formula; symmetry; case; functional; remark; result; experiment
Ca3Au4Zn7; P-1; neutral Zn vacancy (next to 4 Au, 4 Ca and 3 Zn), 28-atom cell; BEEF-vdW; -; electronic DOS in a window of about ±0.4 eV centered on the Fermi energy 0.417 states/eV per atom; -
rhombohedral BaSr₂Cu; R3m, rhombohedral; La_Sr defect (site 2 of 2), 1 out of 14; HSEsol; -; electronic DOS in a window of about ±0.4 eV centered on the Fermi energy 0.896 states/eV per atom; -
trigonal Mg₃NbCo₈; P3m1, trigonal; neutral Va_Mg defect (next to 12 Co and 4 Mg), 36 atoms/cell; r2SCAN; -; "electronic DOS in a window of about ±0.4 eV centered on the Fermi energy 0.828 states/eV per atom; DOS spin polarization near EF -48.93 %; maximum site-projected spin moment 1.881 Bohr magnetons"; -
tetragonal Ti₂FeRh₂CuAl₂; P4̄m2, tetragonal; neutral Fe_Cu defect, 32 atoms/cell; HSE06; -; electronic DOS in a window of about ±0.4 eV centered on the Fermi energy 0.208 states/eV per atom; -
Zr8Ge2C3N3; P-3m1; neutral C-on-N antisite (site 1 of 2), 48-atom cell; HSE06; -; electronic DOS in a window of about ±0.4 eV centered on the Fermi energy 0.241 states/eV per atom; -
monoclinic Ba₂ScP₂; C2/c, monoclinic; -; MS0; -; electronic DOS in a window of about ±0.4 eV centered on the Fermi energy 0.591 states/eV per atom; -
IrPd3Ni4Si8; Cm; neutral H interstitial, 32-atom cell; PBEsol; -; electronic DOS in a window of about ±0.4 eV centered on the Fermi energy 0.293 states/eV per atom; -
Sr2YS3; P-3m1; neutral Y vacancy, 24-atom cell; SOGGA; -; electronic DOS in a window of about ±0.4 eV centered on the Fermi energy 0.170 states/eV per atom; -
ZrNbAlC; P-3m1; -; LDA; -; electronic DOS in a window of about ±0.4 eV centered on the Fermi energy 0.398 states/eV per atom; -
hexagonal La₆RhTe₂; P6̄2m, hexagonal; Br_Te defect, dopant: Br, 25%; r2SCAN; -; electronic DOS in a window of about ±0.4 eV centered on the Fermi energy 0.963 states/eV per atom; -
orthorhombic Sr₂PdAuIn₄; Amm2, orthorhombic; Pt_Pd defect, 1 out of 4; HISS; -; electronic DOS in a window of about ±0.4 eV centered on the Fermi energy 0.324 states/eV per atom; -
Heusler TiCu₂Al; -; Ga_Ti defect, dopant: Ga, 25%; r2SCAN; -; electronic DOS in a window of about ±0.4 eV centered on the Fermi energy 0.406 states/eV per atom; -
rhombohedral Cr₂HfZrN₄; R3m, rhombohedral; C_N defect (site 4 of 8), dopant: C, 4.17%; r2SCAN; -; "electronic DOS in a window of about ±0.4 eV centered on the Fermi energy 0.243 states/eV per atom; DOS spin polarization near EF -21.55 %; net μ_spin per cell 28.18 Bohr magnetons; maximum site-projected spin moment 2.728 Bohr magnetons"; -
cubic MgRhPdZn; F4̄3m, cubic; -; HSE06; -; electronic DOS in a window of about ±0.4 eV centered on the Fermi energy 0.209 states/eV per atom; -
monoclinic ZrPd₃Ge₃Si; Pm, monoclinic; neutral Va_Ge defect (next to 4 Ge, 5 Pd and 1 Zr), 32 atoms/cell; HSE06; -; electronic DOS in a window of about ±0.4 eV centered on the Fermi energy 0.397 states/eV per atom; -
triclinic In₄Ga; P1̄, triclinic; -; HSE06; -; electronic DOS in a window of about ±0.4 eV centered on the Fermi energy 0.384 states/eV per atom; -
Cu3Ag3Sn2; Pmm2; -; r2SCAN; -; electronic DOS in a window of about ±0.4 eV centered on the Fermi energy 0.250 states/eV per atom; -
ScNbPd6; P4/mmm; Pt substituting for Pd (next to 4 Nb and 8 Pd), 1 in 24; N12; -; electronic DOS in a window of about ±0.4 eV centered on the Fermi energy 0.490 states/eV per atom; -
YbNiSb half-Heusler; -; Co_Ni defect, 1 out of 8; optB88-vdW; 4f moments left out; "electronic DOS in a window of about ±0.4 eV centered on the Fermi energy 0.955 states/eV per atom; DOS spin polarization near EF -7.73 %; net μ_spin per cell 2.02 Bohr magnetons; maximum site-projected spin moment 1.087 Bohr magnetons"; -
B2 CoFe; -; -; r2SCAN; -; "electronic DOS in a window of about ±0.4 eV centered on the Fermi energy 0.412 states/eV per atom; DOS spin polarization near EF -35.92 %; maximum site-projected spin moment 3.092 Bohr magnetons"; ordered moment 2.9 μB (for Fe, ordered alloy, neutron diffraction and magnetometer)
hexagonal Co₃Zn; P6̄m2, hexagonal; Ni_Co defect (next to 12 Co), dopant: Ni, 16.7%; PBEsol; -; "electronic DOS in a window of about ±0.4 eV centered on the Fermi energy 1.008 states/eV per atom; DOS spin polarization near EF -46.91 %; net μ_spin per cell 7.734 Bohr magnetons; maximum site-projected spin moment 1.558 Bohr magnetons"; -
Heusler TiCo₂Al; Fm3̄m, cubic; -; MVS; -; "electronic DOS in a window of about ±0.4 eV centered on the Fermi energy 0.436 states/eV per atom; DOS spin polarization near EF 55.64 %; maximum site-projected spin moment 0.763 Bohr magnetons"; ordered moment 0.35 μB (for Co)
CaCu4In; F-43m; neutral Ca-on-In antisite, 24-atom cell; vdW-DF-C09; -; electronic DOS in a window of about ±0.4 eV centered on the Fermi energy 0.372 states/eV per atom; -
orthorhombic Hf₅Ga; Cmmm, orthorhombic; -; r2SCAN+SOC; -; electronic DOS in a window of about ±0.4 eV centered on the Fermi energy 0.952 states/eV per atom; -
hexagonal Ti₅NiSb₃; P6₃/mcm, hexagonal; Hf_Ti defect (8-fold site), 1 out of 20; OFR2; -; electronic DOS in a window of about ±0.4 eV centered on the Fermi energy 0.772 states/eV per atom; -
tetragonal TaPd; P4/nmm, tetragonal; Bi_Pd defect, 1 out of 16; r2SCAN+SOC; -; electronic DOS in a window of about ±0.4 eV centered on the Fermi energy 0.638 states/eV per atom; -
tetragonal Ba₅Ag; P4/mmm, tetragonal; Mg_Ag defect, 1 out of 4; vdW-DF-C09; -; electronic DOS in a window of about ±0.4 eV centered on the Fermi energy 1.133 states/eV per atom; -
tetragonal La₂Pd₄BiSb₃; P4̄m2, tetragonal; -; PBEsol; -; electronic DOS in a window of about ±0.4 eV centered on the Fermi energy 0.424 states/eV per atom; -
hexagonal Mo₂AlN; P6₃/mmc, hexagonal; P_N defect, dopant: P, 12.5%; PBEsol; -; electronic DOS in a window of about ±0.4 eV centered on the Fermi energy 0.785 states/eV per atom; -
trigonal HfMoCN; P31m, trigonal; -; HSE06; -; electronic DOS in a window of about ±0.4 eV centered on the Fermi energy 0.329 states/eV per atom; -
trigonal Hf₄ZrS₈Te₂; P3m1, trigonal; As_S defect (site 2 of 8), 1 out of 24; r2SCAN+SOC; -; electronic DOS in a window of about ±0.4 eV centered on the Fermi energy 0.199 states/eV per atom; -
Y4SiSbTe2; P2/m; -; vdW-DF-cx; -; electronic DOS in a window of about ±0.4 eV centered on the Fermi energy 0.287 states/eV per atom; -